DFT results

Compound	Space group	Case	Method	Remark	Result	observed
Cd$_{2}$Te$_{3}$Zn	Cmc2$_{1}$, no. 36	-	LAK	doubtful: it includes the strain energy of another functional's geometry	E$_{mix}$ (ref. ZnTe and CdTe, both P63mc) 3.588 meV/atom	-
Ba$_{2}$Ge$_{3}$Si	P$\bar{6}$m2, no. 187	-	r²SCAN+SOC	-	mean atomic volume 27.6 Å3/atom	-
wurtzite GaN	P63mc	+2.4% uniaxial strain along [11-20]	WC	-	elastic strain energy 5.507 meV/atom; uniaxial stress (tension positive) 6.303 GPa	-
MnPdCuGe2	I-4m2	-	HSE06	without LO-TO splitting	top zone-centre optical mode 307 1/cm	-
α-CaF$_{2}$	-	-	rSCAN	-	calculated band gap 7.92 eV	optical gap = 11.2 eV (VUV reflectance)
Nb4GeSn3	P-43m	-	TM	-	mean atomic volume 28.7 Å3/atom	-
Ag$_{2}$In	Cmcm, no. 63	+1.5% biaxial strain parallel to (001)	HSE06	-	average DOS within approximately ±0.2 eV of the Fermi level 0.243 states/eV per atom; average in-plane stress (tensile positive) 1.521 GPa	-
Cs2MgPbSe3S	Cm	-	PBEsol	doubtful	⟨ε$_{∞}$⟩ 5.789; polarization-averaged long-wavelength refractive index 2.406	-
LiZn2GaS4	I-42m	-	LDA	-	lowest optical phonon frequency at Γ (imaginary shown as negative) 100.5 1/cm	-
Al$_{7}$As$_{8}$Ga	P3m1, no. 156	-	PET-OMAD-S (machine-learned potential)	-	formation energy per atom -0.41 eV/atom	-
AgSn$_{3}$Sr	I4mm, no. 107	-	HSE06	-	bulk modulus B 49 GPa	-
TaNi2Si3	P-4m2	-	r2SCAN	without LO-TO splitting	top zone-centre optical mode 375 1/cm	-
O$_{8}$Sc$_{4}$Ti	C2/m, no. 12	-	DD-r²SCANH	-	calculated band gap 5.23 eV	-
Mo$_{4}$NbTi	F$\bar{4}$3m, no. 216	-	PBEsol	-	lowest optical phonon frequency at Γ (imaginary shown as negative) 147.7 1/cm	-
CO$_{2}$	P4$_{2}$/mnm, no. 136	under 2 GPa	LDA	without LO-TO splitting	top zone-centre optical mode 2393 1/cm	CO2 (alpha-CO2 (cubic), Pa-3): highest zone-centre phonon = 2344 cm⁻¹ (film, 65 K, infrared transmission spectroscopy)
TlPF6	R-3m	+1.6% biaxial strain in the (0001) plane, other dimensions held	DD-r²SCANH	-	calculated band gap 9.83 eV	-
CGe$_{2}$Pb$_{2}$Sn	I$\bar{4}$m2, no. 119	[001]–[110] shear strain: +1.8%	r2SCAN	-	mean nearest-neighbour (NN) spacing 2.516 angstrom; smallest first-neighbour distance of carbon 2.417 angstrom; longest C–neighbour distance in the first coordination sphere 2.427 angstrom	-
BrCs$_{4}$IO	I4mm, no. 107	-	r2SCAN	-	formation energy per atom -1.64 eV/atom	-
AlBrS	Pmn2$_{1}$, no. 31	-	LDA	-	calculated E$_{g}$^dir 2.506 eV	-
AgGaSTe	I212121	-	MACE-MPA-0 (machine-learned potential)	-	lowest optical phonon frequency at Γ (imaginary shown as negative) 23.32 1/cm	-
ZrNiCu4	F-43m	-	r²SCAN-L	doubtful: it includes the strain energy of another functional's geometry	formation energy per atom -0.15 eV/atom	-
O$_{11}$Sc$_{2}$Si$_{3}$Sn	P1, no. 1	-	DD-r²SCANH	-	calculated E$_{g}$^dir 7.440 eV	-
BaNaO$_{6}$Ti$_{2}$	P4/mmm, no. 123	-	LDA	-	mean atomic volume 11.8 Å3/atom	-
C$_{3}$GeMoTi	P3m1, no. 156	+0.8% biaxial strain parallel to (0001)	r2SCAN	-	unit-cell parameter a 3.372 angstrom; unit-cell parameter c 15.55 angstrom; density 5.477 g cm⁻³; mean nearest-neighbour (NN) spacing 2.013 angstrom; smallest first-neighbour distance of germanium 1.986 angstrom; longest Ge–neighbour distance in the first coordination sphere 2.090 angstrom	-